Simulation summary

At the G₀W₀@r2SCAN level, Sr2ZnP2 (Cmc2_1) (start: r²SCAN) shows a smallest vertical quasi-particle gap at the G₀W₀ level with an r²SCAN reference of 1.77 eV and a ΔEg (direct minus fundamental, G0W0 from r²SCAN) of 0.00 eV.

According to G₀W₀@r2SCAN, Li2ZnGeO4 (lithium zinc germanate) (Pc) (start: r²SCAN) has a smallest vertical quasi-particle gap at the G₀W₀ level with an r²SCAN reference of 6.19 eV and a ΔEg (direct minus fundamental, G0W0 from r²SCAN) of 0.00 eV.

According to G₀W₀@r2SCAN, half-Heusler TiPtSn (start: r²SCAN) has a smallest vertical quasi-particle gap at the G₀W₀ level with an r²SCAN reference of 1.72 eV and a ΔEg (direct minus fundamental, G0W0 from r²SCAN) of 0.73 eV.

According to G₀W₀@r2SCAN, Pd3P2S8 (P-3m1) (start: r²SCAN) has a smallest vertical quasi-particle gap at the G₀W₀ level with an r²SCAN reference of 2.76 eV and a ΔEg (direct minus fundamental, G0W0 from r²SCAN) of 0.13 eV.

At the G₀W₀@r2SCAN level, Mg2WO5 (Cmcm) (start: r²SCAN) shows a smallest vertical quasi-particle gap at the G₀W₀ level with an r²SCAN reference of 5.10 eV and a ΔEg (direct minus fundamental, G0W0 from r²SCAN) of 0.38 eV.

According to G₀W₀@r2SCAN, CsSnS3 (P-1) (start: r²SCAN) has a smallest vertical quasi-particle gap at the G₀W₀ level with an r²SCAN reference of 3.52 eV and a ΔEg (direct minus fundamental, G0W0 from r²SCAN) of 0.10 eV. In experiments on it, the band gap is 2.44 eV (triclinic).

According to G₀W₀@r2SCAN, CaNb2O6 (Pbcn) (start: r²SCAN) has a smallest vertical quasi-particle gap at the G₀W₀ level with an r²SCAN reference of 5.90 eV and a ΔEg (direct minus fundamental, G0W0 from r²SCAN) of 0.08 eV.

According to G₀W₀@r2SCAN, InGa3O6 (P-1) (start: r²SCAN) has a smallest vertical quasi-particle gap at the G₀W₀ level with an r²SCAN reference of 4.41 eV and a ΔEg (direct minus fundamental, G0W0 from r²SCAN) of 0.03 eV. Measurements on In0.5Ga1.5O3 (alloy, monoclinic beta-Ga2O3 type (dominant), C2/m) find a band gap of 4.55 eV (film).

According to G₀W₀@r2SCAN, Sr3GaN3 (P6_3/m) (start: r²SCAN) has a smallest vertical quasi-particle gap at the G₀W₀ level with an r²SCAN reference of 1.53 eV and a ΔEg (direct minus fundamental, G0W0 from r²SCAN) of 0.10 eV.

At the G₀W₀@r2SCAN level, InAlP2 (P-4m2) (start: r²SCAN) shows a smallest vertical quasi-particle gap at the G₀W₀ level with an r²SCAN reference of 2.66 eV and a ΔEg (direct minus fundamental, G0W0 from r²SCAN) of 0.20 eV. When Al0.5In0.5P (alloy, F-43m) is measured, the smallest direct gap is 2.69 eV (film, 5 K).

According to G₀W₀@r2SCAN, Na3CuO2 (P42/mnm) (start: r²SCAN) has a smallest vertical quasi-particle gap at the G₀W₀ level with an r²SCAN reference of 3.39 eV and a ΔEg (direct minus fundamental, G0W0 from r²SCAN) of 0.00 eV.

At the G₀W₀@r2SCAN level, α-silver antimony sulfide (C2/c) (start: r²SCAN) shows a smallest vertical quasi-particle gap at the G₀W₀ level with an r²SCAN reference of 2.16 eV and a ΔEg (direct minus fundamental, G0W0 from r²SCAN) of 0.13 eV. Measurements on it find a band gap of 1.7 eV (miargyrite).

According to G₀W₀@r2SCAN, Li2PbGeO4 (I-42m) (start: r²SCAN) has a smallest vertical quasi-particle gap at the G₀W₀ level with an r²SCAN reference of 5.04 eV and a ΔEg (direct minus fundamental, G0W0 from r²SCAN) of 0.47 eV.

At the G₀W₀@r2SCAN level, Zn5SeS4 (I-4m2) (start: r²SCAN) shows a smallest vertical quasi-particle gap at the G₀W₀ level with an r²SCAN reference of 3.36 eV and a ΔEg (direct minus fundamental, G0W0 from r²SCAN) of 0.00 eV.

At the G₀W₀@r2SCAN level, γ-lithium beryllium silicate (start: r²SCAN) shows a smallest vertical quasi-particle gap at the G₀W₀ level with an r²SCAN reference of 9.44 eV and a ΔEg (direct minus fundamental, G0W0 from r²SCAN) of 0.00 eV.

According to G₀W₀@r2SCAN, tetragonal thallium indium diselenide (start: r²SCAN) has a smallest vertical quasi-particle gap at the G₀W₀ level with an r²SCAN reference of 1.55 eV and a ΔEg (direct minus fundamental, G0W0 from r²SCAN) of 0.00 eV. Experimentally, it has a smallest direct gap of 1.36 eV (TlSe type, single crystal, forbidden direct transition, extrapolated to zero pressure, optical absorption).